Calculated properties

| Formula | Space group | Case | Method | Remark | Result | expt. |
|---|---|---|---|---|---|---|
| FeGa2Ru | P4/mmm | P = 6 GPa | LDA | - | electronic DOS in a window of about ±0.2 eV centered on the Fermi energy 0.963 states/eV per atom; mean carrier speed at the Fermi energy 3.408 10⁵ m/s; spin polarization around the Fermi energy -36.94 % | - |
| AlBCS | P3m1 | - | rev-vdW-DF2 | - | electronic DOS in a window of about ±0.2 eV centered on the Fermi energy 0.289 states/eV per atom; mean carrier speed at the Fermi energy 6.482 10⁵ m/s | - |
| MoReS2Te2 | P3m1 | +2% biaxial strain in (0001), no Poisson relaxation | LDA | - | electronic DOS in a window of about ±0.2 eV centered on the Fermi energy 0.478 states/eV per atom | - |
| ScTi2V | Pmm2 | fixed ScHf2V cell | GGA-PBE | - | electronic DOS in a window of about ±0.2 eV centered on the Fermi energy 1.385 states/eV per atom; mean carrier speed at the Fermi energy 1.715 10⁵ m/s; spin polarization around the Fermi energy 12.81 %; largest on-site spin moment 1.607 Bohr magnetons | - |
| face-centered cubic Ag | - | - | revPBE | doubtful | electronic DOS in a window of about ±0.2 eV centered on the Fermi energy 0.276 states/eV per atom | - |
| Al2IrRh | P4/mmm | fixed RhCoAl2 cell | GGA-PBE | - | electronic DOS in a window of about ±0.2 eV centered on the Fermi energy 0.241 states/eV per atom; mean carrier speed at the Fermi energy 4.713 10⁵ m/s | - |
| Sc4COCl4 | - | sheet, +0.75% biaxial strain in its plane | GGA-PBE | - | electronic DOS in a window of about ±0.2 eV centered on the Fermi energy 0.310 states/eV per atom | - |
| Al2CoCu | I4/mmm | - | GGA-PBE | - | electronic DOS in a window of about ±0.2 eV centered on the Fermi energy 0.500 states/eV per atom | - |
| FeB-type HfSi | Pnma | - | WC | - | electronic DOS in a window of about ±0.2 eV centered on the Fermi energy 0.219 states/eV per atom | - |
| B2 AgSc | Pm-3m | - | SCAN | - | electronic DOS in a window of about ±0.2 eV centered on the Fermi energy 0.653 states/eV per atom; mean carrier speed at the Fermi energy 5.785 10⁵ m/s; polycrystalline shear modulus in the Voigt-Reuss-Hill approximation 37.67 GPa; Young's modulus (Voigt–Reuss–Hill average) 99.29 GPa; C11 121.5 GPa; C12 75.64 GPa | - |
| BiO2Se2Ta | Cmmm | - | GGA-PBE | - | electronic DOS in a window of about ±0.2 eV centered on the Fermi energy 0.362 states/eV per atom | - |
| 1T-PdSe2 | P-3m1 | - | optB88-vdW | - | electronic DOS in a window of about ±0.2 eV centered on the Fermi energy 0.413 states/eV per atom; mean carrier speed at the Fermi energy 5.111 10⁵ m/s | - |
| FeNi | R-3m | - | AM05 | - | electronic DOS in a window of about ±0.2 eV centered on the Fermi energy 0.890 states/eV per atom; mean carrier speed at the Fermi energy 3.562 10⁵ m/s; spin polarization around the Fermi energy -59.46 %; largest on-site spin moment 2.548 Bohr magnetons | FeNi (alloy, Fm-3m): ordered moment = 2.6 μB (for Fe, neutron diffuse scattering) |
| AlRe3 | Cmcm | - | LDA (VWN) | - | electronic DOS in a window of about ±0.2 eV centered on the Fermi energy 0.713 states/eV per atom | - |
| AgPd2Ti | Fm-3m | - | GGA-PBE | - | electronic DOS in a window of about ±0.2 eV centered on the Fermi energy 0.991 states/eV per atom; mean carrier speed at the Fermi energy 3.469 10⁵ m/s | - |
| Ni3Sn4 | C2/m | - | GGA-PBE | - | electronic DOS in a window of about ±0.2 eV centered on the Fermi energy 0.405 states/eV per atom | - |
| AgAl | C2/m | +0.5% isotropic strain within the (100) plane | PBE+D4 | - | electronic DOS in a window of about ±0.2 eV centered on the Fermi energy 0.355 states/eV per atom; mean carrier speed at the Fermi energy 9.472 10⁵ m/s; strain energy 0.309 meV/atom; average of the two in-plane principal stresses (tension taken as positive) 0.517 GPa | - |
| KBiNb2O6 | Fm-3m | - | LAK | - | electronic DOS in a window of about ±0.2 eV centered on the Fermi energy 0.377 states/eV per atom | - |
| Ag2PtZn | P4/mmm | - | GGA-PBEsol | - | electronic DOS in a window of about ±0.2 eV centered on the Fermi energy 0.329 states/eV per atom | - |
| CdSb | P63/mmc | - | r²SCAN | - | electronic DOS in a window of about ±0.2 eV centered on the Fermi energy 0.480 states/eV per atom; mean carrier speed at the Fermi energy 9.718 10⁵ m/s | - |
| NZr | P63/mmc | - | r²SCAN+rVV10 | - | electronic DOS in a window of about ±0.2 eV centered on the Fermi energy 0.305 states/eV per atom; mean carrier speed at the Fermi energy 6.289 10⁵ m/s | - |
| Tc2Al | I4/mmm | -2.25% uniaxial strain along [001] | GGA-PBEsol | - | electronic DOS in a window of about ±0.2 eV centered on the Fermi energy 0.544 states/eV per atom; mean carrier speed at the Fermi energy 4.412 10⁵ m/s; strain energy 3.660 meV/atom; stress along the uniaxial loading direction (positive for tension) -3.711 GPa | - |
| Fe5NiRh4 | P4/m | - | GGA-PBE | - | electronic DOS in a window of about ±0.2 eV centered on the Fermi energy 1.121 states/eV per atom; spin polarization around the Fermi energy -81.05 %; largest on-site spin moment 3.219 Bohr magnetons | - |
| LaLuNi2O6 | Imm2 | spin polarisation off | GGA-PBEsol | - | electronic DOS in a window of about ±0.2 eV centered on the Fermi energy 0.391 states/eV per atom; E − E(FM start) 1.16 meV per Ni atom | - |
| CoNi3Si4 | Pm | +1.5% isotropic strain within the (010) plane | GGA-PBEsol | - | electronic DOS in a window of about ±0.2 eV centered on the Fermi energy 0.287 states/eV per atom; strain energy 1.218 meV/atom; average of the two in-plane principal stresses (tension taken as positive) 1.279 GPa | - |
| Ti2HfCN2 | Immm | at 16 GPa | LDA | - | electronic DOS in a window of about ±0.2 eV centered on the Fermi energy 0.317 states/eV per atom | - |
| N3NbTi2 | P-3m1 | -1.5% biaxial strain in (0001), no Poisson relaxation | GGA-PBE | - | electronic DOS in a window of about ±0.2 eV centered on the Fermi energy 0.441 states/eV per atom; average of the two in-plane principal stresses (tension taken as positive) -10.54 GPa | - |
| CoMnO3 | R-3 | +3% uniaxial strain along [0001] | GGA-PBEsol | - | electronic DOS in a window of about ±0.2 eV centered on the Fermi energy 0.549 states/eV per atom; largest on-site spin moment 2.537 Bohr magnetons; strain energy 5.283 meV/atom; stress along the uniaxial loading direction (positive for tension) 6.577 GPa | - |
| HfZr2MoN4 | C2/m | - | LDA | - | electronic DOS in a window of about ±0.2 eV centered on the Fermi energy 0.186 states/eV per atom | - |
| CoCuTi2 | P4/mmm | - | GGA-PBEsol | - | electronic DOS in a window of about ±0.2 eV centered on the Fermi energy 1.150 states/eV per atom; mean carrier speed at the Fermi energy 2.761 10⁵ m/s | - |
| SeTi | Pnma | - | GGA-PBEsol | - | electronic DOS in a window of about ±0.2 eV centered on the Fermi energy 0.544 states/eV per atom | - |
| AgCuNiSn | Pmm2 | - | GGA-PBE | - | electronic DOS in a window of about ±0.2 eV centered on the Fermi energy 0.405 states/eV per atom | - |